LDA run on CaMgTe4 in P21/c, no. 14 (remark: doubtful: it includes the strain energy of another functional's geometry) finished: formation energy = -0.76 eV/atom
PET-OMat-S (machine-learned potential) run on Al6Ni2PtRh3 in P4mm, no. 99 finished: shear modulus (Hill average) = 69.86 GPa, Young's modulus (Hill average) = 185.2 GPa, elastic constant C11 = 244.3 GPa, elastic constant C12 = 128.8 GPa, elastic constant C13 = 157.3 GPa, elastic constant C33 = 214.1 GPa
PBEsol run on Pb2SbNbO6 in Amm2 finished: density = 7.769 g/cm³, mean distance to the nearest neighbour = 2.065 Å, lattice constant a = 8.073 Å, lattice constant b = 6.181 Å, lattice constant c = 6.212 Å, mean distance from the Nb site to its 4 nearest neighbours = 1.887 Å
PBE run on tetragonal ClLaO in P4/nmm, no. 129, +3% (100) biaxial strain (remark: doubtful) finished: hole mass (harmonic mean over directions) = 1.083 m_e
PBEsol run on zinc-blende CdTe finished: volume = 34.4 Å³/atom [experiment: volume 34.01 Å³/atom (diffraction)]
optB88-vdW run on HfZrSi2O8 in I-4m2, +3% biaxial strain in the (001) plane finished: calculated band gap = 4.38 eV
PBE run on ScInN2 in P3m1 finished: lowest optical phonon at the zone centre (negative if imaginary) = 120.5 cm⁻¹, mean electronic relative permittivity = 6.951, long-wavelength refractive index (mean over directions) = 2.636
PET-OMat-S (machine-learned potential) run on rock-salt TiN in Fm-3m finished: volume = 9.6 Å³/atom [experiment: volume 9.51 Å³/atom (diffraction)]
LDA run on AgAuCuSn in P3m1, no. 156 finished: calculated band gap = 0.00 eV
rVV10 run on CrMo3O12 in Pm, no. 6 finished: formation energy = -1.98 eV/atom
PBEsol run on Ba2InO6Os in Fm-3m, no. 225 (remark: not the ground state) finished: formation energy = -2.02 eV/atom
PBEsol run on L12 Al3Lu (remark: without LO-TO splitting) finished: highest zone-center phonon = 287 cm-1